Relaxed structures from a DFT study of Re on In's site in InAs (F-43m)

They can include metastable forms and reference structures, such as a clean host or a free molecule. Learned potentials proposed many of the starting structures, and made any amorphous part.

A periodic cell (As64In63Re, charge +1, atomic moments summing to 0.9 μB), relaxed in r2SCAN+rVV10:
128
Lattice="-12.1647 0 12.1647 0 12.1647 12.1647 -12.1647 12.1647 0" pbc="T T T"
In -3.02 3.029 0.023
In -6.08 6.083 0.006
In -9.139 9.14 0.02
In -3.021 0.017 3.021
In -0.027 3.034 3.028
In -6.084 3.051 3.045
In -9.12 6.083 3.045
In -3.046 6.089 3.046
In -12.14 9.139 3.029
In -6.082 9.12 3.045
In -9.144 12.154 3.022
As -4.561 4.565 4.562
As -7.603 7.603 4.562
As -10.645 10.65 4.571
As -13.682 13.684 4.569
In -6.082 0.008 6.082
In -9.12 3.05 6.079
In -3.044 3.049 6.084
In -12.161 6.085 6.081
In -6.082 6.084 6.082
In -0.003 6.085 6.083
In -15.207 9.132 6.084
In -9.118 9.119 6.085
In -3.046 9.119 6.08
In -12.163 12.169 6.095
In -6.081 12.165 6.083
In -9.122 15.205 6.083
As -7.603 4.565 7.602
As -10.647 7.606 7.604
As -4.561 7.603 7.603
As -13.687 10.646 7.605
As -7.603 10.648 7.604
As -16.725 13.688 7.604
As -10.639 13.69 7.605
As -13.682 16.727 7.605
In -9.143 0.017 9.143
In -12.136 3.035 9.135
In -6.081 3.05 9.119
In -15.203 6.085 9.127
In -9.118 6.088 9.118
In -3.044 6.082 9.12
In -18.245 9.13 9.122
In -12.164 9.13 9.125
In -6.083 9.12 9.119
In -0.024 9.139 9.137
In -15.205 12.169 9.126
In -9.123 12.167 9.126
In -3.019 12.152 9.143
In -12.164 15.206 9.126
In -6.081 15.206 9.123
In -9.123 18.251 9.126
As -10.648 4.577 10.649
As -13.688 7.61 10.641
As -7.604 7.607 10.645
As -16.726 10.646 10.642
As -10.644 10.648 10.644
As -4.568 10.649 10.646
As -19.763 13.686 10.646
As -13.684 13.688 10.644
As -7.602 13.69 10.642
As -16.724 16.727 10.645
As -10.639 16.727 10.641
As -13.681 19.762 10.648
In -9.144 3.028 12.143
In -3.024 9.142 12.144
In -12.165 6.104 12.165
In -6.083 6.084 12.159
In -15.205 9.131 12.165
In -9.124 9.131 12.164
In -18.239 12.169 12.165
In -12.164 12.167 12.165
In -6.09 12.169 12.165
Re -0.003 12.166 12.162
In -15.204 15.205 12.165
In -9.124 15.206 12.165
In -12.164 18.235 12.164
As -22.943 13.55 13.556
As -13.555 22.943 13.559
As -13.68 4.577 13.681
As -16.724 7.607 13.684
As -10.64 7.61 13.687
As -13.685 10.647 13.685
As -7.603 10.646 13.687
As -19.761 10.65 13.684
As -16.726 13.69 13.688
As -10.644 13.688 13.685
As -4.567 13.687 13.683
As -19.783 16.712 13.682
As -13.689 16.727 13.688
As -7.605 16.727 13.684
As -16.713 19.787 13.684
As -10.647 19.761 13.681
In -9.126 6.085 15.202
In -12.165 9.13 15.204
In -6.083 9.131 15.207
In -15.205 12.167 15.203
In -9.124 12.169 15.204
In -18.247 15.206 15.206
In -12.165 15.206 15.204
In -15.206 18.251 15.204
As -13.682 7.606 16.725
As -16.725 10.648 16.725
As -10.64 10.646 16.724
As -19.78 13.683 16.713
As -13.689 13.69 16.724
As -7.603 13.688 16.725
As -22.809 16.713 16.712
As -16.728 16.73 16.726
As -10.646 16.727 16.724
As -19.768 19.768 16.725
As -13.686 19.788 16.712
As -16.712 22.817 16.712
In -9.121 9.131 18.245
In -12.165 12.168 18.233
In -15.208 15.206 18.246
In -18.247 18.25 18.247
As -13.682 10.65 19.758
As -16.71 13.683 19.782
As -10.646 13.684 19.759
As -19.766 16.729 19.767
As -13.685 16.713 19.781
As -22.808 19.787 19.781
As -16.725 19.768 19.768
As -19.78 22.817 19.78
As -16.709 16.711 22.812
As -19.778 19.785 22.81
As -13.553 13.555 22.936
As -22.938 22.945 22.939

A periodic cell (As27In26Re, charge +2, net moment 2 μB), relaxed in HSE06:
54
Lattice="9.1235 0 -9.1235 0 9.1235 -9.1235 9.1235 9.1235 0" pbc="T T T"
As 10.491 10.504 -16.886
As 16.825 16.836 -16.829
As 13.684 13.682 -16.716
As 10.643 7.611 -13.668
As 7.615 10.632 -13.665
As 13.686 10.678 -13.684
As 10.655 13.683 -13.685
As 16.719 13.682 -13.683
As 13.685 16.724 -13.684
In 6.087 6.09 -12.158
In 9.127 9.118 -12.139
In 12.15 12.161 -12.147
As 10.636 4.585 -10.638
As 7.6 7.601 -10.646
As 13.667 7.612 -10.644
As 4.585 10.633 -10.632
As 10.642 10.64 -10.643
As 7.614 13.668 -10.634
As 13.686 13.681 -10.649
As 16.873 10.515 -10.491
As 10.548 16.837 -10.537
In 6.073 3.057 -9.066
In 3.052 6.082 -9.073
In 9.124 6.113 -9.123
In 6.108 9.119 -9.118
In 12.139 9.117 -9.126
In 9.123 12.141 -9.123
Re 9.119 18.202 -9.126
As 7.609 4.585 -7.61
As 4.58 7.612 -7.602
As 10.644 7.6 -7.601
As 7.605 10.64 -7.603
As 13.661 10.63 -7.614
As 10.631 13.667 -7.613
In 6.073 0.056 -6.071
In 3.042 3.054 -6.077
In 9.072 3.061 -6.071
In 0.044 6.084 -6.072
In 6.071 6.079 -6.067
In 12.162 6.093 -6.086
In 3.05 9.096 -6.072
In 9.12 9.117 -6.105
In 6.1 12.162 -6.096
As 4.561 4.551 -4.562
As 7.604 7.61 -4.577
As 10.632 10.63 -4.582
In 3.055 6.08 -3.053
In 3.054 0.057 -3.048
In 0.053 3.057 -3.048
In 6.082 3.055 -3.044
In 9.085 6.084 -3.047
In 6.079 9.098 -3.045
In 3.053 3.061 -0.055
In 6.074 6.081 -0.045

A periodic cell (As27In26Re, charge +4), relaxed in HSE06 with forces of up to 0.11 eV/Å left:
54
Lattice="9.1235 0 -9.1235 0 9.1235 -9.1235 9.1235 9.1235 0" pbc="T T T"
As 10.432 10.445 -16.947
As 16.855 16.853 -16.868
As 13.701 13.702 -16.701
As 10.635 7.613 -13.663
As 7.627 10.607 -13.66
As 13.694 10.716 -13.676
As 10.673 13.705 -13.663
As 16.709 13.699 -13.694
As 13.686 16.713 -13.683
In 6.091 6.097 -12.153
In 9.135 9.111 -12.118
In 12.141 12.164 -12.127
As 13.68 13.696 -10.655
As 10.621 4.596 -10.629
As 7.597 7.601 -10.648
As 13.659 7.608 -10.647
As 4.584 10.605 -10.618
As 10.642 10.639 -10.641
As 7.616 13.646 -10.632
As 16.913 10.468 -10.451
As 10.517 16.854 -10.499
In 9.122 6.135 -9.123
In 6.128 9.111 -9.109
In 12.12 9.103 -9.141
In 9.12 12.119 -9.126
Re 9.114 18.198 -9.132
In 6.03 3.107 -9.033
In 3.067 6.067 -9.041
As 7.622 4.595 -7.621
As 4.587 7.613 -7.606
As 10.647 7.6 -7.601
As 7.605 10.639 -7.604
As 13.66 10.598 -7.634
As 10.623 13.646 -7.622
In 3.054 3.045 -6.074
In 0.073 6.071 -6.062
In 6.067 6.075 -6.06
In 12.157 6.105 -6.091
In 9.108 9.105 -6.126
In 6.117 12.164 -6.108
In 6.051 0.066 -6.048
In 9.031 3.135 -5.998
In 3.11 9.06 -6.01
As 4.558 4.544 -4.566
As 7.605 7.609 -4.584
As 10.614 10.602 -4.587
In 3.073 0.066 -3.074
In 0.084 3.11 -3.099
In 6.067 3.052 -3.052
In 3.056 6.074 -3.063
In 9.051 6.077 -3.052
In 6.043 9.067 -3.081
In 3.117 3.133 -0.097
In 6.063 6.071 -0.081

A periodic cell (As27In26Re, charge -2), relaxed in HSE06:
54
Lattice="9.1235 0 -9.1235 0 9.1235 -9.1235 9.1235 9.1235 0" pbc="T T T"
In 12.158 12.128 -18.208
In 15.272 15.278 -18.221
As 16.961 16.916 -16.98
As 10.608 10.508 -16.766
As 13.696 13.713 -16.749
In 18.209 15.281 -15.281
In 15.305 18.196 -15.303
In 9.177 12.133 -15.219
In 15.199 12.196 -15.204
In 12.198 15.214 -15.192
As 10.645 7.593 -13.696
As 7.603 10.643 -13.705
As 13.684 10.662 -13.7
As 10.646 13.712 -13.689
As 16.75 13.706 -13.694
As 13.697 16.793 -13.692
In 12.158 6.078 -12.157
In 9.133 9.134 -12.179
In 6.093 12.163 -12.166
In 12.184 12.196 -12.181
In 15.191 15.209 -12.191
In 18.206 12.112 -12.15
In 9.168 15.276 -12.121
In 12.082 18.196 -12.088
As 10.645 4.525 -10.65
As 7.608 7.598 -10.653
As 13.696 7.601 -10.657
As 4.553 10.641 -10.658
As 10.653 10.66 -10.653
As 7.601 13.71 -10.664
As 16.809 10.448 -10.593
As 13.694 13.706 -10.626
As 10.402 16.917 -10.434
In 15.249 12.105 -9.184
In 12.098 15.284 -9.176
Re 9.153 0.172 -9.112
In 9.133 6.065 -9.13
In 6.081 9.133 -9.13
In 12.183 9.133 -9.132
In 9.129 12.202 -9.132
As 7.614 4.524 -7.618
As 4.562 7.595 -7.616
As 10.654 7.599 -7.609
As 13.709 10.644 -7.605
As 7.606 10.659 -7.609
As 10.658 13.71 -7.603
In 6.104 6.079 -6.109
In 3.058 9.126 -6.074
In 9.13 9.134 -6.081
In 12.172 12.168 -6.097
As 4.571 4.565 -4.57
As 7.607 7.599 -4.57
As 10.66 10.646 -4.561
In 6.075 9.142 -3.07

A periodic cell (As27In26Re, charge -4), relaxed in HSE06:
54
Lattice="9.1235 0 -9.1235 0 9.1235 -9.1235 9.1235 9.1235 0" pbc="T T T"
In 12.15 12.125 -18.186
In 15.322 15.287 -18.142
As 16.999 17.009 -16.994
As 10.614 10.53 -16.768
As 13.701 13.699 -16.739
In 18.142 15.277 -15.322
In 15.304 18.189 -15.302
In 12.17 9.137 -15.201
In 9.2 12.126 -15.233
In 15.189 12.183 -15.185
In 12.195 15.184 -15.193
As 10.625 7.566 -13.716
As 7.608 10.645 -13.703
As 13.694 10.652 -13.683
As 10.652 13.698 -13.687
As 16.737 13.7 -13.695
As 13.695 16.782 -13.695
In 9.139 9.118 -12.19
In 18.174 12.101 -12.16
In 6.111 12.182 -12.154
In 12.194 12.186 -12.187
In 15.184 15.179 -12.192
In 12.144 6.085 -12.144
In 9.239 15.283 -12.073
In 12.088 18.197 -12.098
As 10.637 4.497 -10.653
As 7.601 7.59 -10.657
As 4.558 10.648 -10.658
As 10.651 10.653 -10.652
As 13.716 7.569 -10.63
As 16.798 10.487 -10.605
As 7.614 13.733 -10.649
As 13.681 13.706 -10.633
As 10.393 17.009 -10.411
In 15.238 12.1 -9.224
In 12.053 15.287 -9.232
Re 9.15 0.262 -9.125
In 9.127 6.042 -9.134
In 6.068 9.122 -9.122
In 12.191 9.118 -9.14
In 9.133 12.212 -9.126
As 7.608 4.496 -7.626
As 4.541 7.576 -7.63
As 10.653 7.587 -7.61
As 13.71 10.64 -7.612
As 7.604 10.656 -7.607
As 10.656 13.725 -7.602
In 6.115 6.086 -6.123
In 9.122 9.119 -6.075
In 12.17 12.175 -6.109
As 4.573 4.572 -4.569
As 7.631 7.569 -4.553
As 10.658 10.646 -4.57
In 6.093 9.13 -3.05

A periodic cell (As27In26Re, charge -3, net moment 1 μB), relaxed in HSE06:
54
Lattice="9.1235 0 -9.1235 0 9.1235 -9.1235 9.1235 9.1235 0" pbc="T T T"
In 12.152 12.13 -18.188
In 15.283 15.265 -18.195
As 16.973 16.918 -16.978
As 10.584 10.521 -16.78
As 13.695 13.706 -16.735
In 18.19 15.262 -15.286
In 15.308 18.185 -15.305
In 12.169 9.143 -15.205
In 9.185 12.135 -15.215
In 15.195 12.187 -15.194
In 12.2 15.209 -15.185
As 10.64 7.579 -13.706
As 7.601 10.64 -13.703
As 13.69 10.653 -13.69
As 10.657 13.705 -13.685
As 16.734 13.706 -13.691
As 13.691 16.801 -13.688
In 9.135 9.123 -12.184
In 15.214 9.147 -12.173
In 18.184 12.117 -12.151
In 6.087 12.157 -12.159
In 12.189 12.184 -12.181
In 15.183 15.207 -12.195
In 12.152 6.08 -12.148
In 9.188 15.258 -12.104
In 12.067 18.182 -12.076
As 4.543 10.636 -10.65
As 10.65 10.65 -10.65
As 7.597 13.701 -10.66
As 10.641 4.511 -10.648
As 7.606 7.594 -10.649
As 13.705 7.587 -10.645
As 16.81 10.483 -10.577
As 13.686 13.709 -10.638
As 10.388 16.919 -10.414
In 15.233 12.116 -9.198
In 12.084 15.267 -9.189
Re 9.139 0.172 -9.115
In 9.13 6.051 -9.127
In 6.071 9.124 -9.121
In 12.188 9.126 -9.131
In 9.129 12.202 -9.126
As 7.608 4.511 -7.616
As 4.546 7.583 -7.616
As 10.65 7.594 -7.608
As 13.71 10.642 -7.604
As 7.604 10.65 -7.605
As 10.662 13.699 -7.592
In 3.05 3.036 -6.086
In 6.106 6.08 -6.109
In 9.126 9.126 -6.07
As 4.569 4.565 -4.564
As 7.614 7.583 -4.555
As 10.653 10.644 -4.551

A periodic cell (As27In26Re, charge -1, net moment 1 μB), relaxed in HSE06:
54
Lattice="9.1235 0 -9.1235 0 9.1235 -9.1235 9.1235 9.1235 0" pbc="T T T"
As 16.9 16.877 -16.914
As 10.574 10.514 -16.806
As 13.694 13.7 -16.749
In 18.234 15.265 -15.257
In 15.271 18.229 -15.27
In 12.171 9.14 -15.214
In 9.156 12.137 -15.23
In 15.209 12.189 -15.211
In 12.187 15.211 -15.202
As 10.652 7.607 -13.693
As 7.606 10.649 -13.697
As 13.69 10.665 -13.696
As 10.644 13.7 -13.692
As 16.749 13.699 -13.695
As 13.694 16.77 -13.693
In 12.165 6.087 -12.164
In 9.131 9.134 -12.176
In 12.177 12.187 -12.174
In 15.201 15.21 -12.182
In 12.115 18.229 -12.117
As 10.649 4.548 -10.65
As 7.609 7.602 -10.654
As 13.691 7.609 -10.656
As 4.565 10.647 -10.656
As 10.652 10.657 -10.653
As 7.607 13.703 -10.659
As 16.82 10.488 -10.572
As 13.692 13.698 -10.632
As 10.471 16.876 -10.49
In 15.245 12.126 -9.153
Re 9.138 0.079 -9.127
In 9.133 6.078 -9.131
In 15.252 6.136 -9.117
In 6.088 9.134 -9.132
In 12.176 9.133 -9.13
In 3.027 12.134 -9.108
In 9.13 12.19 -9.131
In 12.127 15.266 -9.149
As 7.614 4.547 -7.613
As 4.57 7.608 -7.61
As 10.653 7.603 -7.609
As 13.696 10.649 -7.607
As 7.609 10.657 -7.61
As 10.654 13.703 -7.607
In 3.05 3.054 -6.091
In 6.099 6.087 -6.1
In 9.132 9.134 -6.086
As 4.571 4.572 -4.57
As 7.607 7.608 -4.572
As 10.656 10.65 -4.568
In 6.09 9.141 -3.052
In 6.091 3.05 -3.047
In 9.15 6.134 -3.015
In 9.109 12.13 -3.023

A periodic cell (As27In26Re, charge +3, net moment 1 μB), relaxed in HSE06 with forces of up to 0.11 eV/Å left:
54
Lattice="9.1235 0 -9.1235 0 9.1235 -9.1235 9.1235 9.1235 0" pbc="T T T"
As 10.486 10.475 -16.898
As 16.83 16.838 -16.837
As 13.688 13.684 -16.71
As 10.641 7.606 -13.665
As 7.616 10.621 -13.671
As 13.687 10.681 -13.682
As 10.666 13.689 -13.672
As 16.716 13.685 -13.689
As 13.688 16.728 -13.683
In 6.084 6.093 -12.161
In 9.127 9.121 -12.138
In 12.154 12.164 -12.136
As 10.631 4.592 -10.637
As 7.594 7.6 -10.647
As 13.671 7.606 -10.642
As 4.575 10.625 -10.634
As 10.642 10.633 -10.641
As 7.608 13.655 -10.64
As 13.687 13.684 -10.647
As 16.875 10.489 -10.485
As 10.547 16.84 -10.527
In 6.064 3.074 -9.058
In 3.047 6.082 -9.07
In 9.122 6.123 -9.125
In 6.104 9.126 -9.119
In 12.142 9.121 -9.127
In 9.121 12.143 -9.125
Re 9.119 18.207 -9.127
As 7.614 4.591 -7.612
As 4.577 7.611 -7.604
As 10.649 7.596 -7.601
As 7.605 10.634 -7.605
As 13.668 10.62 -7.615
As 10.632 13.656 -7.614
In 6.076 0.042 -6.077
In 3.038 3.052 -6.078
In 0.05 6.084 -6.077
In 6.064 6.077 -6.068
In 12.167 6.101 -6.081
In 3.055 9.097 -6.06
In 9.117 9.118 -6.107
In 6.103 12.164 -6.098
In 9.062 3.097 -6.039
As 4.557 4.545 -4.566
As 7.603 7.601 -4.58
As 10.629 10.616 -4.579
In 0.062 3.08 -3.07
In 6.078 3.055 -3.05
In 3.06 6.079 -3.055
In 6.076 9.098 -3.052
In 3.048 0.042 -3.046
In 9.078 6.09 -3.037
In 3.069 3.09 -0.065
In 6.081 6.082 -0.047

A periodic cell (As27In26Re, net moment 2 μB), relaxed in HSE06:
54
Lattice="9.1235 0 -9.1235 0 9.1235 -9.1235 9.1235 9.1235 0" pbc="T T T"
As 16.877 16.852 -16.881
As 10.571 10.493 -16.779
As 13.687 13.692 -16.738
In 9.135 6.119 -15.223
In 6.13 9.122 -15.246
In 9.125 12.152 -15.205
In 15.203 12.173 -15.21
In 12.177 15.21 -15.2
As 10.649 7.601 -13.669
As 7.608 10.639 -13.681
As 13.683 10.66 -13.686
As 10.648 13.694 -13.679
As 16.728 13.692 -13.688
As 13.686 16.756 -13.684
In 9.127 9.125 -12.154
In 12.169 12.173 -12.157
In 15.194 15.208 -12.166
As 10.639 4.544 -10.63
As 7.6 7.598 -10.644
As 13.679 7.599 -10.646
As 16.802 10.473 -10.592
As 4.562 10.64 -10.645
As 10.647 10.648 -10.641
As 7.604 13.687 -10.649
As 13.684 13.69 -10.624
As 10.486 16.856 -10.496
Re 9.123 0.075 -9.12
In 3.005 6.122 -9.116
In 9.123 6.084 -9.122
In 6.083 9.124 -9.123
In 12.165 9.124 -9.123
In 3.025 12.131 -9.111
In 15.231 12.125 -9.129
In 9.122 12.17 -9.123
As 7.61 4.543 -7.613
As 4.567 7.601 -7.6
As 10.647 7.598 -7.602
As 7.599 10.647 -7.605
As 13.683 10.641 -7.6
As 10.64 13.686 -7.6
In 3.04 3.048 -6.077
In 6.086 6.069 -6.092
In 3.053 9.116 -6.064
In 9.12 9.123 -6.09
As 4.562 4.56 -4.561
As 7.597 7.597 -4.577
As 10.639 10.638 -4.567
In 6.066 9.111 -3.064
In 0.007 3.024 -3.033
In 6.085 3.044 -3.043
In 3.039 6.069 -3.029
In 9.118 6.116 -3.023
In 12.119 9.122 -2.998
In 6.115 6.116 -0.003

A periodic cell (As27In26Re), relaxed in HSE06:
54
Lattice="9.1235 0 -9.1235 0 9.1235 -9.1235 9.1235 9.1235 0" pbc="T T T"
As 10.515 10.514 -16.852
As 16.847 16.843 -16.848
As 13.679 13.68 -16.735
In 9.125 6.112 -15.221
In 12.145 9.13 -15.223
In 12.172 15.211 -15.201
As 10.649 7.604 -13.678
As 7.607 10.644 -13.675
As 13.684 10.665 -13.685
As 10.64 13.681 -13.69
As 16.735 13.681 -13.679
As 13.686 16.753 -13.683
In 9.125 9.121 -12.157
In 12.162 12.175 -12.155
In 15.201 15.209 -12.166
In 15.225 9.131 -12.147
As 10.646 4.562 -10.646
As 7.603 7.597 -10.642
As 13.682 7.605 -10.647
As 4.568 10.643 -10.64
As 10.643 10.645 -10.64
As 7.606 13.691 -10.643
As 13.691 13.681 -10.63
As 16.855 10.512 -10.517
As 10.521 16.843 -10.523
In 6.112 3.011 -9.118
In 3.02 6.112 -9.12
In 9.124 6.078 -9.122
In 15.226 6.11 -9.123
In 6.085 9.12 -9.123
In 12.163 9.121 -9.122
In 9.124 12.171 -9.122
Re 9.122 18.22 -9.124
As 7.601 4.562 -7.599
As 4.565 7.605 -7.598
As 10.643 7.597 -7.604
As 7.603 10.645 -7.606
As 13.68 10.642 -7.606
As 10.641 13.69 -7.603
In 6.114 0.013 -6.109
In 3.041 3.047 -6.083
In 9.123 3.016 -6.106
In 6.079 6.078 -6.08
In 9.122 9.121 -6.087
In 6.089 12.175 -6.087
As 4.561 4.556 -4.561
As 7.598 7.604 -4.567
As 10.639 10.643 -4.57
In 3.011 0.014 -3.011
In 0.004 3.015 -3.014
In 6.084 3.048 -3.037
In 3.046 6.079 -3.04
In 9.125 6.11 -3.025
In 3.013 3.012 -0.002

A periodic cell (As27In26Re, charge +1, net moment 3 μB), relaxed in HSE06:
54
Lattice="9.1235 0 -9.1235 0 9.1235 -9.1235 9.1235 9.1235 0" pbc="T T T"
As 10.572 10.481 -16.791
As 16.839 16.848 -16.85
As 13.687 13.691 -16.731
In 9.117 12.153 -15.202
As 10.651 7.606 -13.667
As 7.615 10.639 -13.668
As 13.685 10.674 -13.685
As 10.645 13.691 -13.68
As 16.731 13.69 -13.687
As 13.686 16.737 -13.684
In 6.083 6.084 -12.161
In 12.16 12.172 -12.154
In 9.129 9.118 -12.145
As 13.667 7.604 -10.653
As 10.634 4.547 -10.632
As 7.603 7.595 -10.642
As 16.795 10.467 -10.579
As 4.576 10.638 -10.632
As 10.643 10.649 -10.642
As 7.607 13.688 -10.642
As 13.684 13.689 -10.633
As 10.521 16.847 -10.531
Re 9.124 0.037 -9.124
In 6.094 3.023 -9.102
In 3.033 6.113 -9.09
In 9.124 6.086 -9.122
In 6.099 9.118 -9.117
In 12.149 9.117 -9.129
In 3.036 12.149 -9.132
In 9.121 12.163 -9.124
As 7.617 4.547 -7.609
As 4.578 7.607 -7.593
As 10.644 7.595 -7.603
As 7.603 10.649 -7.604
As 13.669 10.636 -7.612
As 10.636 13.687 -7.607
In 6.095 0.047 -6.088
In 3.041 3.054 -6.082
In 0.027 6.114 -6.086
In 6.085 6.065 -6.085
In 12.166 6.085 -6.083
In 9.117 9.117 -6.099
In 6.089 12.173 -6.089
In 3.07 9.109 -6.049
As 4.561 4.555 -4.561
As 7.596 7.603 -4.58
As 10.633 10.637 -4.579
In 6.051 9.103 -3.075
In 3.032 0.047 -3.031
In 0.017 3.026 -3.035
In 6.083 3.051 -3.039
In 3.039 6.065 -3.037
In 9.101 6.108 -3.038
In 6.088 6.108 -0.028

A periodic cell (As27In26Re, charge +1, net moment 1 μB), relaxed in HSE06:
54
Lattice="9.1235 0 -9.1235 0 9.1235 -9.1235 9.1235 9.1235 0" pbc="T T T"
As 10.505 10.5 -16.863
As 16.83 16.839 -16.842
As 13.675 13.677 -16.73
As 10.647 7.609 -13.671
As 7.614 10.638 -13.668
As 13.684 10.666 -13.686
As 10.652 13.682 -13.687
As 16.722 13.682 -13.681
As 13.686 16.744 -13.684
In 6.08 6.091 -12.159
In 9.128 9.12 -12.145
In 12.162 12.168 -12.15
As 10.643 4.571 -10.64
As 7.604 7.598 -10.641
As 13.673 7.608 -10.647
As 4.578 10.643 -10.639
As 10.643 10.647 -10.639
As 7.61 13.688 -10.638
As 13.694 13.678 -10.635
As 16.863 10.504 -10.511
As 10.545 16.843 -10.525
In 6.102 3.025 -9.096
In 3.039 6.098 -9.098
In 9.124 6.09 -9.122
In 6.095 9.12 -9.121
In 12.153 9.12 -9.124
In 9.122 12.162 -9.123
Re 9.119 18.21 -9.125
As 7.604 4.57 -7.604
As 4.575 7.607 -7.598
As 10.643 7.598 -7.604
As 7.603 10.647 -7.606
As 13.669 10.642 -7.608
As 10.635 13.687 -7.61
In 6.096 0.037 -6.092
In 9.094 3.037 -6.086
In 3.033 3.055 -6.08
In 0.027 6.098 -6.081
In 6.077 6.074 -6.073
In 12.169 6.093 -6.084
In 3.03 9.112 -6.09
In 9.118 9.119 -6.099
In 6.089 12.168 -6.092
As 4.56 4.553 -4.562
As 7.6 7.608 -4.573
As 10.631 10.637 -4.578
In 3.03 0.038 -3.029
In 0.034 3.038 -3.034
In 6.09 3.056 -3.042
In 3.049 6.075 -3.046
In 9.102 6.098 -3.038
In 6.092 9.114 -3.033
In 3.023 3.024 -0.024
In 6.084 6.097 -0.019

A periodic cell (As27In26Re, charge +2, net moment 2 μB), relaxed in DD-RSH-CAM:
54
Lattice="9.1235 0 -9.1235 0 9.1235 -9.1235 9.1235 9.1235 0" pbc="T T T"
As 10.491 10.504 -16.886
As 16.825 16.836 -16.829
As 13.684 13.682 -16.716
As 10.643 7.611 -13.668
As 7.615 10.632 -13.665
As 13.686 10.678 -13.684
As 10.655 13.683 -13.685
As 16.719 13.682 -13.683
As 13.685 16.724 -13.684
In 6.087 6.09 -12.158
In 9.127 9.118 -12.139
In 12.15 12.161 -12.147
As 10.636 4.585 -10.638
As 7.6 7.601 -10.646
As 13.667 7.612 -10.644
As 4.585 10.633 -10.632
As 10.642 10.64 -10.643
As 7.614 13.668 -10.634
As 13.686 13.681 -10.649
As 16.873 10.515 -10.491
As 10.548 16.837 -10.537
In 6.073 3.057 -9.066
In 3.052 6.082 -9.073
In 9.124 6.113 -9.123
In 6.108 9.119 -9.118
In 12.139 9.117 -9.126
In 9.123 12.141 -9.123
Re 9.119 18.202 -9.126
As 7.609 4.585 -7.61
As 4.58 7.612 -7.602
As 10.644 7.6 -7.601
As 7.605 10.64 -7.603
As 13.661 10.63 -7.614
As 10.631 13.667 -7.613
In 6.073 0.056 -6.071
In 3.042 3.054 -6.077
In 9.072 3.061 -6.071
In 0.044 6.084 -6.072
In 6.071 6.079 -6.067
In 12.162 6.093 -6.086
In 3.05 9.096 -6.072
In 9.12 9.117 -6.105
In 6.1 12.162 -6.096
As 4.561 4.551 -4.562
As 7.604 7.61 -4.577
As 10.632 10.63 -4.582
In 3.055 6.08 -3.053
In 3.054 0.057 -3.048
In 0.053 3.057 -3.048
In 6.082 3.055 -3.044
In 9.085 6.084 -3.047
In 6.079 9.098 -3.045
In 3.053 3.061 -0.055
In 6.074 6.081 -0.045

A periodic cell (As27In26Re, charge +1, net moment 1 μB), relaxed in DD-RSH-CAM:
54
Lattice="9.1235 0 -9.1235 0 9.1235 -9.1235 9.1235 9.1235 0" pbc="T T T"
As 10.502 10.494 -16.864
As 16.833 16.836 -16.839
As 13.679 13.677 -16.726
As 10.646 7.608 -13.67
As 7.61 10.638 -13.672
As 13.685 10.664 -13.684
As 10.655 13.681 -13.683
As 16.718 13.681 -13.687
As 13.686 16.739 -13.685
In 6.078 6.087 -12.163
In 9.124 9.121 -12.149
In 12.159 12.159 -12.149
As 10.64 4.58 -10.638
As 7.597 7.601 -10.647
As 13.675 7.61 -10.642
As 4.573 10.644 -10.641
As 10.642 10.639 -10.64
As 7.611 13.679 -10.638
As 13.689 13.678 -10.641
As 16.866 10.502 -10.511
As 10.541 16.84 -10.527
In 6.099 3.035 -9.093
In 3.036 6.095 -9.098
In 9.124 6.107 -9.123
In 6.091 9.124 -9.125
In 12.156 9.124 -9.119
In 9.123 12.154 -9.123
Re 9.118 18.212 -9.125
As 7.607 4.579 -7.608
As 4.574 7.608 -7.602
As 10.648 7.601 -7.6
As 7.603 10.639 -7.606
As 13.672 10.644 -7.605
As 10.633 13.679 -7.61
In 6.095 0.029 -6.093
In 9.089 3.049 -6.082
In 3.035 3.059 -6.078
In 0.028 6.095 -6.082
In 6.075 6.08 -6.073
In 12.171 6.09 -6.081
In 3.031 9.111 -6.088
In 9.123 9.121 -6.095
In 6.09 12.16 -6.094
As 4.561 4.558 -4.561
As 7.603 7.607 -4.574
As 10.636 10.638 -4.575
In 3.03 0.028 -3.028
In 0.038 3.049 -3.038
In 6.088 3.057 -3.043
In 3.054 6.082 -3.045
In 9.102 6.094 -3.036
In 6.095 9.111 -3.033
In 3.025 3.035 -0.027
In 6.089 6.093 -0.02

A periodic cell (As27In26Re, charge +4), relaxed in DD-RSH-CAM with forces of up to 0.14 eV/Å left:
54
Lattice="9.1235 0 -9.1235 0 9.1235 -9.1235 9.1235 9.1235 0" pbc="T T T"
As 10.43 10.446 -16.949
As 16.861 16.857 -16.874
As 13.699 13.7 -16.702
As 10.635 7.615 -13.667
As 7.628 10.607 -13.664
As 13.693 10.718 -13.676
As 10.672 13.704 -13.664
As 16.711 13.699 -13.693
As 13.687 16.716 -13.683
In 6.089 6.096 -12.154
In 9.134 9.111 -12.12
In 12.14 12.166 -12.126
As 13.681 13.695 -10.653
As 10.62 4.592 -10.628
As 7.596 7.6 -10.649
As 13.662 7.608 -10.648
As 4.581 10.604 -10.617
As 10.642 10.638 -10.642
As 7.615 13.647 -10.633
As 10.512 16.859 -10.492
As 16.917 10.468 -10.448
In 9.122 6.133 -9.124
In 6.126 9.111 -9.109
In 12.122 9.103 -9.141
In 9.12 12.121 -9.126
Re 9.115 18.2 -9.131
In 6.037 3.1 -9.042
In 3.062 6.072 -9.048
As 7.623 4.591 -7.622
As 4.583 7.615 -7.605
As 10.647 7.598 -7.6
As 7.605 10.638 -7.604
As 13.663 10.598 -7.635
As 10.623 13.648 -7.622
In 6.057 0.058 -6.054
In 3.053 3.042 -6.074
In 0.065 6.076 -6.067
In 6.068 6.075 -6.062
In 12.158 6.104 -6.09
In 9.108 9.105 -6.124
In 6.118 12.166 -6.108
In 9.042 3.127 -6.006
In 3.103 9.073 -6.018
As 4.557 4.544 -4.566
As 7.605 7.61 -4.58
As 10.613 10.601 -4.584
In 3.067 0.059 -3.067
In 6.067 3.05 -3.052
In 0.075 3.102 -3.092
In 3.054 6.074 -3.062
In 6.049 9.079 -3.075
In 9.059 6.082 -3.047
In 3.108 3.125 -0.087
In 6.067 6.076 -0.074
